| Formula | Symmetry | Theory | Remark | Cell volume per atom [Å^3/atom] | experimental value |
|---|---|---|---|---|---|
| Mo₂Cr₃C₂ | #12 | DFT (r2SCAN) | - | 10 | - |
| Hf₄Ti₂SiGe₃ | #8 | MACE-MPA-0 (machine-learned potential) | - | 18 | - |
| Ba₂H₂Br₃Cl | #6 | DFT (PBEsol) | - | 27 | - |
| Co5Ni4CuAg2 | Cm | DFT (r2SCAN) | - | 12 | - |
| La₃Al₃Si | #44 | PET-MAD-S 1.6 (machine-learned potential) | - | 27 | - |
| Ta₂Mn₂NbNi | #12 | HSE12 | - | 14 | - |
| CuGePS | #160 | DFT (PBEsol) | - | 18 | - |
| Mg₂SeI₂ | #166 | rev-vdW-DF2 | - | 28 | - |
| YZrCu₂Ga₂ | #187 | DFT (r2SCAN) | - | 18 | - |
| Ba₂CaFeO₆ | #225 | MACE-MPA-0 (machine-learned potential) | - | 15 | - |
| WReS₄ | #2 | r2SCAN+D3(BJ) | - | 19 | - |
| K₂AsOF₅ | #107 | DFT (PBEsol) | - | 16 | - |
| CsAgO | #139 | vdW-DF3-opt1 | - | 26 | volume 26.96 Å³/atom (diffraction) |
| Ta₂Ni₃Rh | #38 | hybrid DFT (HSE06) | - | 14 | - |
| Sn6SiGe3 | R3m | DFT (PBEsol) | - | 29 | - |
| YScTa2O8 | C2 | DFT (PBEsol) | - | 12 | - |
| InAl₂GaAs₂P₂ | #25 | DFT (PBEsol) | - | 23 | - |
| epsilon-TaN | #189 | DFT (r2SCAN) | - | 11 | volume 11.34 Å³/atom (diffraction) |
| Ni₃N | #182 | DFT (r2SCAN) | - | 10 | - |
| NiAl₃ | #62 | DFT (r2SCAN) | - | 14 | - |
| Ir6Rh6Ti3Al | Fmm2 | PET-OMAD-S (machine-learned potential) | - | 14 | - |
| Ag4AlGa | Pm | DFT (r2SCAN) | - | 17 | - |
| Mg₃CdAsSe₂I | #1 | DFT (PBEsol) | - | 29 | - |
| LiTiRhPb | F-43m | hybrid DFT (HSE06) | - | 16 | - |
| Ga4SeS3Te2 | Cm | DFT (r2SCAN) | - | 27 | - |
| fergusonite LaNbO4 | C2/c | SevenNet-l3i5 (machine-learned potential) | doubtful | 15 | volume 13.85 Å³/atom (diffraction) |
| Sr₂CaPdAl₃Ge₂ | #38 | DFT-LDA | - | 21 | - |
| TiCo | #63 | DFT (r2SCAN) | - | 13 | - |
| BaGe₇As₁₂ | #148 | DFT (PBEsol) | - | 24 | - |
| Li₃Ba₃SbBi₂ | #189 | hybrid DFT (HSE06) | - | 33 | - |
| AuAl | P4/nmm | r2SCAN+D4 | - | 17 | - |
| Ta₂VO₆ | #8 | DFT (PBEsol) | - | 11 | Ta2VO6 (P42/mnm): volume 11.05 Å³/atom (diffraction) |